trigonal VSnS4 in P3m1, #156, -0.75% biaxial strain in the (0001) plane
functional: LDA
highest spin moment of any atom: 1.246 μ_B

cubic VH2 in Fm-3m, #225, on the lattice of TiH2
functional: PBEsol
highest spin moment of any atom: 0.000 μ_B
isotropic Poisson ratio (VRH): 0.196
polycrystalline longitudinal sound velocity: 6.914 km s⁻¹
transverse elastic wave velocity in the polycrystal: 4.252 km s⁻¹
Debye temperature (elastic): 730.8 K

rhombohedral BiFeO3 in R3c, at 2 GPa
functional: r²SCAN
highest spin moment of any atom: 3.948 μ_B
experimental value: BiFeO3 (perovskite, R3c) at ambient pressure: ordered moment 3.7 μB (for Fe, neutron diffraction)

TiCl2 in P-3m1
functional: optB88-vdW
remark: doubtful
highest spin moment of any atom: 0.165 μ_B

Hf2TiVO8 in Cmm2
functional: PBE
highest spin moment of any atom: 0.912 μ_B

hexagonal NiTe in P6_3/mmc, #194, on the lattice of CrTe
functional: PBE
highest spin moment of any atom: 0.000 μ_B

InVP2Cl2 in Pm, +0.5% biaxial strain in the (100) plane
functional: LDA
highest spin moment of any atom: 2.101 μ_B

MnI2, sheet
functional: PBE
remark: not the ground state
highest spin moment of any atom: 4.377 μ_B
average in-plane Young's modulus of the sheet: 28.59 N/m

trigonal TlCrMo2O8 in P-3m1, #164
functional: PBE+U
highest spin moment of any atom: 2.870 μ_B

MnSe in Cmc21
functional: PBE
highest spin moment of any atom: 4.643 μ_B

Cs2MoCdF6 in Fm-3m
functional: PBE
remark: doubtful
highest spin moment of any atom: 1.086 μ_B

orthorhombic Nb3Mn2Al13 in Cmmm, #65
functional: PBE
highest spin moment of any atom: 2.230 μ_B

rhombohedral BaFe2HfO6 in R3, #146, -3.6% biaxial strain in the (0001) plane, other dimensions held
functional: PBEsol
highest spin moment of any atom: 3.538 μ_B
elastic strain energy: 40.35 meV per atom
mean in-plane stress σ∥ (positive = tensile): -15.83 GPa

tetragonal Ba2NiCl4I2 in I4/mmm, #139
functional: PBEsol
highest spin moment of any atom: 1.377 μ_B
orientationally averaged effective hole mass (harmonic average): 0.807 m_e

monoclinic Sr3CoTa2O9 in C2, #5
functional: r²SCAN
highest spin moment of any atom: 2.690 μ_B

rhombohedral BiNiO3 in R3c, #161, spins ferromagnetic
functional: r²SCAN
remark: doubtful
highest spin moment of any atom: 1.045 μ_B
experimental value: BiNiO3 (P-1): ordered moment 1.76 μB (for Ni, 5 K, neutron powder diffraction)